* ordered Sr$_{0.5}$Ca$_{1.5}$Ga (P4mm): DFT-r2SCAN ab-plane electron-phonon resistivity at 300 K 31.41 μΩ·cm, ρ$_{c}$ (phonon-limited, 300 K) 36.28 μΩ·cm, EPC constant λ 0.423, conduction-electron mean free path at 300 K 7.627 nm
* AgAlCd$_{2}$Te$_{4}$ (I$\bar{4}$2m), +1.5% biaxial strain in the (001) plane: PET-OMAD-S (machine-learned potential) lowest optical-branch frequency at the BZ center (negative for an imaginary mode) 37.33 cm⁻¹
* SrCu2Se2 (P-3m1): HISS+SOC average electron effective mass 0.17 mₑ
* ScSi$_{2}$Ti$_{2}$ (P4/mbm): HSE12s density of states N(E) averaged over approximately E$_{F}$ ± 0.2 eV 0.789 states/eV per atom
* AlBaF$_{6}$ (Fm$\bar{3}$m): DFT-PBEsol density of states N(E) averaged over approximately E$_{F}$ ± 0.2 eV 1.823 states/eV per atom, modulus of rigidity (Hill average) 12.94 GPa, Young's modulus E in the Hill approximation 35.32 GPa, elastic tensor component C$_{11}$ 101.2 GPa, elastic tensor component C$_{12}$ 14.59 GPa, elastic tensor component C$_{44}$ 3.94 GPa
* ordered In$_{0.5}$Ga$_{0.5}$As$_{0.5}$P$_{0.5}$ (P$\bar{4}$m2), +1.5% uniaxial strain along [001]: DFT-HSE06 lowest optical-branch frequency at the BZ center (negative for an imaginary mode) 54.39 cm⁻¹
* AlRhSrZr (F$\bar{4}$3m): DFT-PBEsol formation enthalpy -0.14 eV/atom
* Al$_{6}$C$_{6}$CaMg$_{2}$ (P$\bar{3}$1m): PET-MAD-S 1.6 (machine-learned potential) κ$_{l}$,avg (300 K) 12.49 W m-1 K-1, lattice thermal conductivity perpendicular to the c axis at 300 K 14.21 W m-1 K-1, lattice thermal conductivity in the c direction at 300 K 9.059 W m-1 K-1, directionally averaged lattice thermal conductivity at 300 K without isotope scattering 12.70 W m-1 K-1
* ordered BaS$_{0.25}$Se$_{0.75}$ (P4/mmm): DFT (LDA) formation enthalpy -2.10 eV/atom
* VPt (P4/mmm): PET-OMat-S (machine-learned potential) lowest optical-branch frequency at the BZ center (negative for an imaginary mode) 166.8 cm⁻¹
* SrAg2Te2 (P-3m1): DFT (LDA) calculated E$_{gap}$ 0.81 eV
* Cl$_{2}$FOP (P2$_{1}$/c), at 2 GPa: HSE06+D3(BJ) V/N 18.7 Å^3/atom
* Br$_{6}$CaInMgNa (R3): DFT-PBEsol average electron effective mass 0.72 mₑ
* BaSbY (P4/nmm): DFT-PBEsol bulk modulus 31 GPa
* LaPdRhTi$_{2}$ (I4mm): MACE-MPA-0 (machine-learned potential) lowest optical-branch frequency at the BZ center (negative for an imaginary mode) 80.93 cm⁻¹
* GeMnRhTi (F$\bar{4}$3m): TASK calculated E$_{gap}$ 0.39 eV
* orthorhombic SiS2 (Ibam), -2.25% uniaxial strain along [010]: PBEsol+D3(BJ) (remark: doubtful: it relaxed to a cell whose proportions differ from the given one's by over 8%) V/N 21.9 Å^3/atom; vs measured: unstrained SiS2 (Ibam): volume 24.65 Å³/atom (diffraction)
* ordered Ba$_{0.5}$Sr$_{0.5}$MgZn$_{2}$Ge$_{2}$ (C2/m): PET-OMat-S (machine-learned potential) modulus of rigidity (Hill average) 12.46 GPa, Young's modulus E in the Hill approximation 34.30 GPa, maximum phonon frequency at Γ (simulation cell) 225.3 cm⁻¹, formation energy referenced to the P$\bar{3}$m1 phases of SrMgZn$_{2}$Ge$_{2}$ and BaMgZn$_{2}$Ge$_{2}$ 3.248 meV atom⁻¹, isotropic Poisson ratio (VRH) 0.376, polycrystalline longitudinal elastic wave velocity v$_{l}$ 3.462 km/s
* BiCs$_{2}$F$_{5}$O (I4mm), on the lattice of Cs2SbOF5: DFT-r2SCAN low-frequency dielectric constant 5.5
* ReB3 (R-3m): SevenNet-0 (machine-learned potential) (remark: doubtful: it relaxed to a cell whose proportions differ from the given one's by over 8%; without LO-TO splitting) ω$_{max}$(Γ) 1171 cm⁻¹
* PdSi$_{2}$Zr$_{2}$ (Immm): DFT-r2SCAN (remark: without LO-TO splitting) ω$_{max}$(Γ) 435 cm⁻¹
* MgCdSi2Sb3As (P1): r²SCAN+rVV10 (remark: doubtful: it includes the strain energy of another functional's geometry) formation enthalpy -0.07 eV/atom
* HfZrO (P3m1): DFT-PBEsol density of states N(E) averaged over approximately E$_{F}$ ± 0.2 eV 0.294 states/eV per atom, ⟨v$_{F}$⟩ 5.175 10⁵ m/s, modulus of rigidity (Hill average) 100.0 GPa, Young's modulus E in the Hill approximation 253.6 GPa, elastic tensor component C$_{11}$ 321.4 GPa, elastic tensor component C$_{12}$ 99.60 GPa
* D022 Ni$_{3}$V (I4/mmm), +1.6% uniaxial strain along [001]: DFT-PBEsol lowest optical-branch frequency at the BZ center (negative for an imaginary mode) 209.5 cm⁻¹
* CoHfZn (Cmcm), -0.75% uniaxial strain along [100]: HSE12s+SOC calculated E$_{gap}$ 0.00 eV
* SiTaTi (Fmmm), on the lattice of HfTiSi: DFT-HSE06 calculated E$_{gap}$ 0.00 eV
* I$_{2}$LiTl (Cmcm): SevenNet-l3i5 (machine-learned potential) (remark: doubtful: the cell is unstable against strain in DFT) bulk modulus 15 GPa
* In$_{2}$N$_{4}$SnZn (I$\bar{4}$): DFT-r2SCAN V/N 14.5 Å^3/atom
* Ag2ZnSiS2Te2 (Fmm2): DFT-PBEsol formation enthalpy -0.25 eV/atom
* ordered Cd$_{0.25}$Mg$_{0.75}$Se$_{0.5}$S$_{0.25}$Te$_{0.25}$ (Cm): DFT-HSE06 formation enthalpy -1.17 eV/atom
* ordered ScCuSTe$_{0.5}$Se$_{0.5}$ (Cm): DFT-r2SCAN V/N 20.8 Å^3/atom
* C$_{2}$Ga$_{2}$Mo$_{3}$Zr (P3m1): SevenNet-l3i5 (machine-learned potential) (remark: without LO-TO splitting) ω$_{max}$(Γ) 548 cm⁻¹